Simulation summary

r2SCAN+rVV10 predicts that tetragonal SiTe2 [I41/acd] has a calculated minimum direct band gap of 1.20 eV.
hybrid DFT (HSE06) gives rhombohedral lithium tantalum oxide (LiTaO2) [R-3m] a calculated minimum direct band gap of 2.77 eV.
hybrid DFT (HSE06) gives rhombohedral Cs2Sn(IO3)6 [R-3] a calculated minimum direct band gap of 4.71 eV and a calculated band-gap energy (incl. SOC) of 4.57 eV.
hybrid DFT (HSE06) predicts that monoclinic zinc tin fluoride (ZnSnF4) [C2/c] has a calculated minimum direct band gap of 4.11 eV.
DFT (r2SCAN) gives tetragonal LiZn2BS4 [I-42m] a calculated minimum direct band gap of 3.41 eV.
hybrid DFT (HSE06) gives Rh2TaVO8 [Imm2] a calculated minimum direct band gap of 1.57 eV.
DFT (r2SCAN) gives orthorhombic CdZnSeS [P222] a calculated minimum direct band gap of 1.52 eV. When Cd0.5Zn0.5S0.5Se0.5 (wurtzite, P63mc) is measured, the band gap is 2.45 eV (film, 300 K, optical transmission).
DFT (r2SCAN) predicts that cubic lead magnesium titanium oxide (PbMg3Ti4O12) [Im-3] has a calculated minimum direct band gap of 2.61 eV.
hybrid DFT (HSE06) predicts that BaSi4O9 [P-6c2] has a calculated minimum direct band gap of 6.40 eV.
hybrid DFT (HSE06) predicts that hexagonal WSeS [P-6m2] has a calculated minimum direct band gap of 1.19 eV and a calculated band-gap energy (incl. SOC) of 0.88 eV. In experiments on WSeS (P3m1), the optical gap is 1.9 eV (film, 1 layer, 0 K, photoluminescence). In experiments on WSeS (alloy, P63/mmc), the optical gap is 1.77 eV (1 layer, micro-photoluminescence peak).
hybrid DFT (HSE06) predicts that Mg2TeSe [I-42d] has a calculated minimum direct band gap of 3.27 eV and a calculated band-gap energy (incl. SOC) of 3.08 eV.
hybrid DFT (HSE06) predicts that tetragonal barium manganese oxide (Ba4MnO6) [I4/mmm] has a calculated minimum direct band gap of 1.58 eV.
hybrid DFT (HSE06) gives triclinic lithium tin oxide (Li2Sn3O7) [P-1] a calculated minimum direct band gap of 4.08 eV.
hybrid DFT (HSE06) predicts that Sr3GaN3 [P21/c] has a calculated minimum direct band gap of 2.85 eV and a calculated band-gap energy (incl. SOC) of 2.75 eV.
hybrid DFT (HSE06) gives scheelite-type NaReO4 a calculated minimum direct band gap of 5.14 eV.
hybrid DFT (HSE06) gives Se6S [C2] a calculated minimum direct band gap of 2.66 eV, a calculated band-gap energy (incl. SOC) of 2.52 eV, a mass per unit volume of 3.49 g cm⁻³ and an energy relative to competing phases of 9 meV/atom.
hybrid DFT (HSE06) gives tetragonal BeAs2O6 [P42/mnm] a calculated minimum direct band gap of 3.52 eV and a calculated band-gap energy (incl. SOC) of 3.52 eV.
hybrid DFT (HSE06) predicts that LiMo3Re3Te8 [R3] has a calculated minimum direct band gap of 1.31 eV.
hybrid DFT (HSE06) predicts that cubic LiBaBO3 [P213] has a calculated minimum direct band gap of 5.56 eV.
DFT (r2SCAN) predicts that trigonal nickel oxide (Ni8O7) [P-3m1] has a calculated minimum direct band gap of 1.69 eV.
hybrid DFT (HSE06) gives triclinic BiGe7O15F [P1] a calculated minimum direct band gap of 4.95 eV, a mass per unit volume of 3.93 g cm⁻³ and an energy relative to competing phases of 71 meV/atom.
hybrid DFT (HSE06) gives triclinic Mg2S2Br3 [P-1] a calculated minimum direct band gap of 3.18 eV and a calculated band-gap energy (incl. SOC) of 3.10 eV.
hybrid DFT (HSE06) gives pyrochlore Sm2Ti2O7 (remark: 4f levels left out) a calculated minimum direct band gap of 4.53 eV. Experiment gives Sm2Ti2O7 (Fd-3m) a band gap of 3.5 eV.
HSE06+D3 gives rhombohedral Bi2SeS2 [R-3m] a calculated minimum direct band gap of 1.23 eV, a calculated band-gap energy (incl. SOC) of 0.46 eV, a mass per unit volume of 7.23 g cm⁻³ and an energy relative to competing phases of 52 meV/atom.
r2SCANh predicts that Si9O4N6 [P21] has a calculated minimum direct band gap of 2.72 eV, a mass per unit volume of 2.63 g cm⁻³ and an energy relative to competing phases of 72 meV/atom.
r2SCANh predicts that monoclinic sodium copper chloride (Na4CuCl5) [C2/m] has a calculated minimum direct band gap of 4.60 eV, a mass per unit volume of 2.46 g cm⁻³ and an energy relative to competing phases of 17 meV/atom.
hybrid DFT (HSE06) gives hexagonal zinc molybdenum nitride (ZnMoN2) [P63/mmc] a calculated minimum direct band gap of 2.28 eV and a calculated band-gap energy (incl. SOC) of 1.25 eV.
hybrid DFT (HSE06) predicts that cubic silver oxide (Ag2O) [Fd-3m] has a calculated minimum direct band gap of 2.16 eV and a calculated band-gap energy (incl. SOC) of 2.02 eV. Measurements on Ag2O (Pn-3m) find a band gap of 1.2 eV.
r2SCAN+rVV10 gives tetragonal HgZnSnGeP4 [I-4] a calculated minimum direct band gap of 0.96 eV.
hybrid DFT (HSE06) predicts that tetragonal gallium aluminum nitride (Ga4AlN5) [P-4m2] has a calculated minimum direct band gap of 3.13 eV and a calculated band-gap energy (incl. SOC) of 3.12 eV. Experimentally, Al0.2Ga0.8N (alloy, P63mc) has an optical gap of 3.88 eV (film, n-type, on sapphire, from transmission cut-off near 320 nm, nominal composition, optical transmission). Experimentally, Al0.2Ga0.8N (alloy, wurtzite, P63mc) has a band gap of 3.88 eV (film, 295 K, optical transmission).
hybrid DFT (HSE06) gives rhombohedral Ba2Zn(BO3)2 [R-3m] a calculated minimum direct band gap of 5.66 eV and a calculated band-gap energy (incl. SOC) of 5.66 eV.
hybrid DFT (HSE06) predicts that La3WO6(BO3) [P63] has a calculated minimum direct band gap of 4.88 eV.